Computed values

Task: estimate the LDA (VWN) result for SnPtS4 (space group #12).
Answer: harmonic average of the effective mass of holes over crystal directions 0.506 m_e

Task: estimate the DFT (PBE) result for the (110) surface of HfSiTe4 (space group Cmc21) (11.4 Å film).
Answer: surface formation energy 0.53 J/m^2

Task: estimate the DFT (PBEsol) result for Al5GaN6 (space group #157) (remark: without LO-TO splitting).
Answer: maximum zone-center phonon frequency (no LO-TO splitting) 723 cm⁻¹

Q: What does DFT (LDA) give for MgSb2O6(100) surface (space group #136) (4.7 Å thin film)?
A: The computed minimum direct energy gap is 1.787 eV.
Experiment gives bulk MgSb2O6 (P42/mnm) an optical gap of 4.3 eV (powder, optical).

Q: What does MACE-MPA-0 (machine-learned potential) give for AlGaO3 (space group #148)?
A: The atomic volume is 10.0 Å³/atom.

Q: What does DFT (PBEsol) give for a sheet of ordered Mg0.5Cd0.5Cl2?
A: The electron affinity χ is 3.57 eV.

Q: What does DFT (LDA) give for a sheet of VFeBr6 (space group #146) (number of layers: 1) (remark: not the ground state)?
A: The net spin moment is 0.75 μB/atom.

Q: What does DFT (PBEsol) give for the (110) surface of W6Mo (space group C2/m) (4.3 Å film)?
A: The WF is 4.64 eV.

Task: estimate the DFT (PBEsol) result for TiHfCN(110) surface (space group #123) (4.5 Å thin film).
Answer: DOS within ~0.2 eV of EF 0.328 states/eV per atom

Task: estimate the DFT (PBEsol) result for a neutral W vacancy (V_W) in TaWSi4 (space group #12) (vs. pure elements, 36 atoms/cell) (remark: doubtful: it includes the strain energy of another functional's geometry).
Answer: E_form 3.89 eV

Q: What does PET-MAD-S 1.6+D3(BJ) (machine-learned potential) give for Mg4SSeTe2 (space group Pmm2)?
A: The formation energy from the elements is -1.30 eV/atom.

Task: estimate the DFT (LDA) result for the (11-20) surface of In2AsSb (space group P3m1) (9.1 Å film) (remark: doubtful: it includes the strain energy of another functional's geometry).
Answer: surface formation energy 0.46 J/m^2

Q: What does DFT (PBEsol) give for a (111) film of Ir (about 11 Å thick, with Rh for the outermost Ir)?
A: The DOS within ~0.2 eV of EF is 1.328 states/eV per atom.

Task: estimate the SCAN result for BiSbScFeO6 (space group #146) (remark: doubtful: it includes the strain energy of another functional's geometry).
Answer: excess enthalpy over a mechanical mixture of R3 Bi2ScFeO6 and R3 Sb2ScFeO6 9.645 meV atom⁻¹

Task: estimate the PET-OMat-S (machine-learned potential) result for the (100) surface of β-Ga2O3 (space group C2/m) (6.0 Å film).
Answer: surface formation energy 0.41 J/m^2

Q: What does DFT (PBEsol) give for beta-Cu2HgI4 (space group #121)?
A: The atomic volume is 31.6 Å³/atom.
When it is measured, the volume is 32.45 Å³/atom (diffraction).

Q: What does DFT (PBEsol) give for a neutral As vacancy (V_As) (site 2 of 4) in GaAl2BAs4 (space group #6) (32-atom supercell) (remark: doubtful: the moment doesn't fit the electron count, so bands are partly filled on this k-mesh)?
A: The total spin magnetic moment of the cell is 0.687 μ_B and the maximum atom-resolved spin moment is 0.069 μ_B.

Task: estimate the DFT (r2SCAN) result for Ge substituting for P (site 2 of 3) in In5AlP4As2 (space group Cm) (1 in 12) (remark: doubtful).
Answer: substitutional energy 1.75 eV

Task: estimate the r²SCAN+D3(BJ) result for an As-for-S substitution (As_S) in MoSTe (space group #160) (14.3% As substitution).
Answer: unit-cell parameter a 3.379 angstrom, c-axis lattice parameter 19.07 angstrom, average of the 3 shortest interatomic distances from the doping site 2.535 angstrom and ΔV/V (per-atom volumes) -0.632 %

Q: What does RPBE give for Ta3TiC4 (space group #123)?
A: The DOS within ~0.4 eV of EF is 0.299 states/eV per atom.

Q: What does HSE06@PBE give for YIn2GaN4(010) surface (space group #8) (5.4 Å thin film)?
A: The computed minimum direct energy gap is 1.507 eV.

Task: estimate the DFT (PBEsol) result for a neutral Hf vacancy (V_Hf) in ScHf2C3 (space group #164) (vs. pure elements, 24 atoms/cell).
Answer: E_form 10.08 eV

Task: estimate the rSCAN result for a neutral Hf vacancy (V_Hf) (site 1 of 2) in ordered Hf0.6Zr0.4N (space group #71) (30-atom supercell).
Answer: DOS within ~0.4 eV of EF 0.254 states/eV per atom

Task: estimate the hybrid DFT (HSE06) result for SnGe2S3(11-20) surface (space group #156) (7.7 Å thin film).
Answer: computed band gap Eg 1.41 eV

Q: What does DFT (r2SCAN) give for W(110) surface (space group #229) (6.7 Å thin film) (remark: doubtful: it includes the strain energy of another functional's geometry)?
A: The surface formation energy is 3.58 J/m^2.
In experiments on W (Im-3m), the mean surface energy is 2.765 J/m².

Q: What does DFT (PBEsol) give for InAl2GaPAs3 (space group Pm)?
A: The mean separation ⟨d⟩ between gallium and its 4 closest neighbors is 2.436 angstrom and the mean separation ⟨d⟩ between aluminum and its 4 closest neighbors is 2.444 angstrom.

Task: estimate the DFT (PBEsol) result for TiWNi4(100) surface (space group #12) (11.6 Å thin film).
Answer: WF 4.98 eV

Q: What does DFT (PBEsol) give for β-SbO2(001) surface (space group #15) (9.1 Å thin film)?
A: The surface formation energy is 1.24 J/m^2.

Q: What does PET-OMat-S (machine-learned potential) give for HfMoN2 (space group P-6m2)?
A: The formation energy from the elements is -0.89 eV/atom.

Q: What does PBEsol+D3(BJ) give for ordered Na0.75Li0.25H (space group #221)?
A: The formation energy from the elements is -0.29 eV/atom.

Task: estimate the SCAN result for Fe2O3 (space group #167).
Answer: net spin moment 1.48 μB/atom
In the lab, Fe2O3 (maghemite (γ)) shows a saturation moment per atom of 0.472 μB (0 K).

Q: What does DFT (PBE) give for the (110) surface of HfPtBi (space group I4mm) (4.8 Å film) (remark: doubtful)?
A: The DOS within ~0.2 eV of EF is 0.660 states/eV per atom.